First-principles data

Within DFT (PBE), ordered W0.5Mo0.5O3 in P4mm is found to have an atomic volume of 14 Å^3/atom.

ZrHfSi2O8 in I-4 (+1% [001] uniaxial strain) was studied in DFT (PBEsol), where its a equals 4.716 Å, its lattice parameter c equals 10.54 Å, its ρ_calc equals 6.430 g/cm3, its average nearest-neighbour interatomic distance equals 1.737 Å, its d_min(Si–first shell) equals 1.658 Å and its longest Si bond length in the first coordination shell equals 1.659 Å.

PtZnF6 in R-3 was studied in PET-OMat-S (machine-learned potential), where its atomic volume equals 13 Å^3/atom. Experiment gives it a volume of 12.37 Å³/atom (diffraction).

Within DFT (r2SCAN), Sn2Si3C4Ge in Cm (+2% (001) biaxial strain) (remark: doubtful: the k-mesh, or the interpolation on it, may be too coarse) is found to have a density of states N(E) averaged over approximately EF ± 0.2 eV of 0.083 states/eV per atom.